beryllium sulfide BeS (space group Fm-3m, no. 225)
functional: DFT-r2SCAN
total energy per atom referenced to the zinc-blende (B3) structure: 616.8 meV atom⁻¹

MoSSe, two-dimensional structure, -1% in-plane biaxial strain
functional: GLLB-SC
calculated min. direct gap: 2.306 eV

ferroelectric CsH2PO4, (001) plane strained biaxially by -0.8%
functional: DFT-r2SCAN
lowest optical phonon frequency at Γ (imaginary shown as negative): 44.81 cm-1
average electronic part of the relative permittivity: 2.327
directionally averaged long-wavelength refractive index: 1.525
experimental value: unstrained CsH2PO4 (P21/m): refractive index = 1.524 (at 589 nm, greatest principal value, optical microscopy)

Ba2CaTeO6 (space group Fm-3m, no. 225), P = 6 GPa
functional: DFT-PBEsol
electron effective mass: 0.48 m_0

TlAlH4 (space group I4/mcm)
functional: GLLB-SC
calculated min. direct gap: 1.253 eV

Bi4S3Te3, two-dimensional structure
functional: DFT-HSE06
calculated min. direct gap: 1.883 eV

CrB-type YbSi
functional: DFT-PBEsol
formation energy: -0.7 eV/atom
experimental value: formation enthalpy = -102.2 kJ/mol (298 K, Knudsen effusion mass spectrometry and weight loss)

2H-CuAlO2 (space group P6_3/mmc, no. 194)
functional: GW (G0W0 from PBE)
calculated bandgap: 3.2 eV

strontium calcium chloride Sr2CaCl6 (space group I4/mmm, no. 139)
functional: PET-MAD-S 1.6 (machine-learned potential)
remark: without LO-TO splitting
highest-frequency Γ mode without LO–TO splitting: 290 cm-1

indium gallium phosphide InGa4P5 (space group Imm2, no. 44)
functional: DFT-r2SCAN
calculated min. direct gap: 1.655 eV

rhombohedral BaTiO3 (space group R3m, no. 160), (0001) plane strained biaxially by +1%
functional: DFT-PBE
lowest optical phonon frequency at Γ (imaginary shown as negative): 146.4 cm-1
average electronic part of the relative permittivity: 5.409
directionally averaged long-wavelength refractive index: 2.326
birefringence (n_e − n_o): -0.170
experimental value: unstrained BaTiO3 (P4mm): electronic permittivity = 5.4, refractive index = 2.4 (average index), size of the birefringence = 0.064 (single crystal, at 600 nm)

GaAlAsSb (space group R3m)
functional: MACE-MPA-0 (machine-learned potential)
lowest optical phonon frequency at Γ (imaginary shown as negative): 55.36 cm-1